Calculated properties

Rb4SeTe (P4/mmm), on the lattice of K4SeTe by LDA -> calculated direct band gap 1.984 eV
BeZn4S5 (I-4m2, no. 119), +2.4% biaxial strain in the (001) plane, other dimensions held by PBEsol -> calculated direct band gap 2.296 eV
InGa3P3As (Amm2, no. 38), +0.5% uniaxial strain along [001] by HSE06 -> calculated direct band gap 1.691 eV, strain-induced change in total energy 0.154 meV/atom, axial stress under uniaxial loading (tensile positive) 0.444 GPa
HgMg3Se3Te (P3m1, no. 156) by HSE06 -> calculated direct band gap 1.302 eV
SnGe3O4 (Pm) by evGW0@PBEsol -> calculated direct band gap 2.361 eV
CdGa4P4Se (R3m, no. 160) by r²SCAN+D3(BJ)-ATM -> calculated direct band gap 1.734 eV
Cs3RbCl4 (Cmmm, no. 65) by HSE06 -> calculated direct band gap 6.139 eV
PSe2S3F (P1, no. 1) by GW (G₀W₀@r²SCAN) -> calculated direct band gap 2.448 eV
Cd3HgTe4 (R3m, no. 160), +0.75% uniaxial strain along [1-100] by evGW0@r²SCAN -> calculated direct band gap 0.919 eV; vs experimental value: Cd0.75Hg0.25Te (alloy, F-43m): optical gap 1.03 eV (film, electrodeposited, annealed at 300 C, optical absorption)
BaVBiO6 (P312, no. 149) by evGW0@PBEsol -> calculated direct band gap 2.613 eV
SnSi5 (Imm2) by HSE03 -> calculated direct band gap 0.953 eV
AgAlSSe (I2_12_12_1, no. 24) by HSE06 -> calculated direct band gap 2.748 eV, harmonic mean of the directional hole effective masses 1.029 mₑ
CaLaAsTe (R3m, no. 160), on the lattice of CaLaAsSe by HSE06 -> calculated direct band gap 1.787 eV
KSr2SbO (P4/mmm, no. 123) by rSCAN -> calculated direct band gap 0.887 eV
GaAl2Sb3 (I-4m2), at 1.5 GPa by r²SCAN -> calculated direct band gap 1.101 eV
rhombohedral lanthanum aluminium oxide (R-3c, no. 167), +1.5% shear strain between [1-100] and [11-20] by HSE06 -> calculated direct band gap 5.154 eV; vs experimental value: unstrained LaAlO3 (R-3c): band gap 5.6 eV (single crystal, optical measurement)